First-principles data

## CdZn2In2O6 in R3m, No. 160
DFT-r2SCAN results
direction-averaged hole mass mh (harmonic mean): 1.334 m_0

## Hg2AsBr in P3m1
PET-OMat-S (machine-learned potential) results
mean atomic volume: 33.9 Å^3/atom

## HfWNbN3 in Imm2, No. 44
SCAN results
remark: doubtful: it includes the strain energy of another functional's geometry
ΔHf: -0.92 eV atom⁻¹

## α-tin, +1% biaxial (001) strain at constant perpendicular cell length
DFT-PBEsol results
average distance from each atom to its closest neighbor: 2.843 Å
minimum first-shell distance around Sn: 2.843 Å
d_max from Sn to its first coordination shell: 2.843 Å

## hexagonal tungsten disilicide
DFT-r2SCAN results
mean atomic volume: 13.3 Å^3/atom
measured: WSi2 (I4/mmm): volume 13.48 Å³/atom (diffraction)

## TaSi2C3 in P3m1, No. 156
DFT-PBEsol results
DOS near EF (about ±0.2 eV): 0.399 states/eV per atom

## In3SbAs2 in P3m1
DFT-PBEsol results
remark: doubtful
C13: 29.14 GPa
C33: 94.03 GPa
C44: 20.94 GPa

## InAlAsBi in Pmm2
DFT-PBEsol results
mean atomic volume: 29.8 Å^3/atom

## BaCaHfZrO6 in I-4, No. 82, +1% biaxial (100) strain at constant perpendicular cell length
DFT-r2SCAN results
E(ε) − E(0): 3.147 meV per atom
average in-plane stress (tensile positive): 3.967 GPa

## AlB2N3 in P3m1, No. 156
DFT-HSE06 results
calculated smallest direct gap: 6.278 eV

## Al2AsSbO8 in P222
HSE06@PBE results
calculated smallest direct gap: 4.244 eV

## In2CS in R3m, No. 160, ε_biax = -2% in the (0001) plane
DFT-PBEsol results
lattice parameter a: 3.719 Å
unit-cell parameter c: 20.04 Å
ρ: 5.681 g/cm3
average distance from each atom to its closest neighbor: 2.252 Å
minimum first-shell distance around C: 2.144 Å
d_max from C to its first coordination shell: 2.193 Å

## Ga2SeS in R3m, No. 160
SevenNet-l3i5+D3(BJ) (machine-learned potential) results
remark: without LO-TO splitting
top zone-centre optical mode: 308 cm-1
measured: GaSe0.5S0.5 (alloy, layered hexagonal, P63/mmc): highest zone-centre phonon 340 cm⁻¹ (Raman spectroscopy)

## bismuth trifluoride in Pnma, No. 62, ε_biax = -1% in the (001) plane
DFT-PBEsol results
E(ε) − E(0): 1.280 meV per atom
average in-plane stress (tensile positive): -1.210 GPa

## GeSiN2O in Cm, No. 8
r²SCAN+D3(BJ) results
calculated bandgap energy: 4.10 eV

## Sn2GeSi in R3m, No. 160
PET-OMAD-S (machine-learned potential) results
K0: 53 GPa